We ran HSE06@PBE on Al3Ta3N8 (space group P-6) (at 15 GPa) and found that its computed energy gap is 2.02 eV.
We ran MACE-MPA-0 (machine-learned potential) on WHfC (space group Pnma, orthorhombic) and found that its formation energy per atom is -0.40 eV/atom.
When In2CuAg (space group Pmm2, orthorhombic) is calculated with DFT (LDA), the mean atomic volume is 18.3 Å3/atom.
We ran GFN1-xTB (tight binding) on Ge3C (space group P21/m) and found that its lowest optical phonon frequency at Γ (imaginary shown as negative) is -711.6 1/cm.
We ran DFT (LDA) on Sr3GeS (space group P3m1, trigonal) (+3% equibiaxial strain in (0001), other strain components zero) (remark: doubtful: the gap is so narrow that the bands may be crossed or inverted) and found that its computed energy gap is 0.11 eV.
When La2O3 (space group Pbcn, orthorhombic) is calculated with DFT (r2SCAN), the density is 6.294 g/cm³, the average nearest-neighbor distance is 2.385 Å, the lattice parameter a is 8.911 Å, the lattice parameter b is 6.183 Å, the lattice parameter c is 6.241 Å and the ⟨d_NN⟩ (La site, 6-fold coordination) is 2.455 Å. Experiment gives La2O3 (hexagonal, P-3m1) a density of 6.51 g/cm³ (X-ray).
We ran PBEsol+U on FeCoF4 (space group Cmmm) (-2.4% uniaxial strain along [010]) and found that its magnetization M is 0.17 μ_B/atom.
When Cr3TaCN3 (space group P3m1) (+0.8% uniaxial strain along [0001]) is calculated with DFT (PBEsol), the electronic DOS in a window of about ±0.2 eV centered on the Fermi energy is 0.413 states/eV per atom, the energy relative to the unstrained structure is 1.230 meV per atom and the applied uniaxial stress (σ > 0 for tension) is 5.704 GPa.
We ran PET-OMat-S (machine-learned potential) on Sr3CoFe2O6 (space group P4/mmm) (remark: without LO-TO splitting) and found that its highest optical phonon frequency at Γ is 491 1/cm.
We ran PET-MAD-S 1.6 (machine-learned potential) on ReO3-type WO3 (under uniaxial strain of +3% in the [111] direction, other dimensions fixed) and found that its energy relative to the unstrained structure is 11.26 meV per atom and its applied uniaxial stress (σ > 0 for tension) is 8.780 GPa.
We ran HSE06@PBE on Ge5Si (space group Imm2, orthorhombic) (+1.5% (001) biaxial strain) and found that its computed minimum vertical band gap is 0.850 eV.
When a free-standing 2D crystal of GaTe is calculated with DFT (PBEsol) (remark: doubtful), the directional harmonic mean hole mass ⟨1/m_h*⟩⁻¹ is 2.124 mₑ.
We ran PET-OMat-S (machine-learned potential) on TiZr6N7 (space group R-3m, rhombohedral) and found that its lowest optical phonon frequency at Γ (imaginary shown as negative) is 78.13 1/cm.
When Zn3CdS3Se (space group P3m1, trigonal) is calculated with vdW-DF, the bulk elastic modulus is 48 GPa.
We ran DFT (LDA) on CaGaGeH (space group P3m1) (+1% biaxial strain in the (0001) plane) and found that its mean atomic volume is 16.7 Å3/atom. As measured, unstrained CaGaGeH (P3m1) has a volume of 17.90 Å³/atom (diffraction).
When 3R-WS2 (space group R3m) (-1.5% biaxial strain in the (0001) plane) is calculated with PBEsol+D3(BJ), the m_e* is 0.43 mₑ.